{"compound": "Ir2Rh4Al3Ga3", "space_group": "Pmmm, #47", "system": "+2.4% [100] uniaxial strain", "method": "v2-sregTM", "remark": "doubtful: the average over energy may be far from the value at the Fermi level itself, and can even change the other way", "near-Fermi-level density of states (DOS, window half-width ≈ 0.4 eV) [states/eV per atom]": 0.334}
{"compound": "La4Ge2SSe", "space_group": "Imma, #74", "system": "ordering with Imma symmetry, 62% of pairs unlike", "method": "r²SCAN+SOC", "remark": "doubtful", "near-Fermi-level density of states (DOS, window half-width ≈ 0.4 eV) [states/eV per atom]": 0.332}
{"compound": "YCo3", "space_group": "R-3m, #166", "method": "r²SCAN", "near-Fermi-level density of states (DOS, window half-width ≈ 0.4 eV) [states/eV per atom]": 0.891, "spin polarization P close to the Fermi level [%]": -56.96, "largest single-site spin moment (m_max) [μ_B]": 1.772, "observed": "ordered moment 0.8 μB (single crystal, for Co, polarised neutron diffraction)"}
{"compound": "Sc4BiSe3", "space_group": "Fmmm, #69", "method": "HSEsol", "near-Fermi-level density of states (DOS, window half-width ≈ 0.4 eV) [states/eV per atom]": 0.447}
{"compound": "MnAg3Se4", "space_group": "I-42m", "system": "spins ferromagnetic", "method": "r²SCAN", "near-Fermi-level density of states (DOS, window half-width ≈ 0.4 eV) [states/eV per atom]": 0.490, "spin polarization P close to the Fermi level [%]": 49.52, "largest single-site spin moment (m_max) [μ_B]": 3.080}
{"compound": "Fe4Co3PdB4", "space_group": "Amm2, #38", "method": "r²SCAN", "near-Fermi-level density of states (DOS, window half-width ≈ 0.4 eV) [states/eV per atom]": 0.507, "spin polarization P close to the Fermi level [%]": -51.45, "largest single-site spin moment (m_max) [μ_B]": 2.600}
{"compound": "Fe2Co3Ge", "space_group": "P-3m1, #164", "method": "GGA-PBEsol", "near-Fermi-level density of states (DOS, window half-width ≈ 0.4 eV) [states/eV per atom]": 0.966, "spin polarization P close to the Fermi level [%]": -60.30, "largest single-site spin moment (m_max) [μ_B]": 2.760}
{"compound": "TiTa3Nb2Ru6", "space_group": "P4mm", "method": "GGA-PBEsol", "near-Fermi-level density of states (DOS, window half-width ≈ 0.4 eV) [states/eV per atom]": 0.838, "GH [GPa]": 87.46, "Young's modulus E in the Hill approximation [GPa]": 235.1, "elastic stiffness coefficient c11 [GPa]": 400.3, "elastic stiffness coefficient c12 [GPa]": 151.1, "elastic stiffness coefficient c13 [GPa]": 201.2}
{"compound": "MgCoNi3O8", "space_group": "R-3m, #166", "system": "(11-20)-plane biaxial strain: +3%", "method": "HISS", "remark": "doubtful: the cells may differ in a second way, such as a distortion that only some of them made, so their differences needn't come from the stated change", "near-Fermi-level density of states (DOS, window half-width ≈ 0.4 eV) [states/eV per atom]": 0.330, "ΔE vs. the undeformed cell [meV/atom]": 8.408, "average in-plane stress (tensile positive) [GPa]": 6.737}
{"compound": "FeBiO4", "space_group": "I4_1/a, #88", "method": "r²SCAN", "near-Fermi-level density of states (DOS, window half-width ≈ 0.4 eV) [states/eV per atom]": 0.248, "spin polarization P close to the Fermi level [%]": 68.64, "largest single-site spin moment (m_max) [μ_B]": 2.698}
{"compound": "CoPd4Ni8", "space_group": "C2/m, #12", "method": "r²SCAN", "near-Fermi-level density of states (DOS, window half-width ≈ 0.4 eV) [states/eV per atom]": 1.112, "spin polarization P close to the Fermi level [%]": -74.89, "largest single-site spin moment (m_max) [μ_B]": 2.069}
{"compound": "CrAg3Te4", "space_group": "Imm2", "method": "GGA-PBEsol", "near-Fermi-level density of states (DOS, window half-width ≈ 0.4 eV) [states/eV per atom]": 0.536, "spin polarization P close to the Fermi level [%]": 34.38, "largest single-site spin moment (m_max) [μ_B]": 2.562, "energy relative to the P-43m ordering [meV/atom]": 8.869}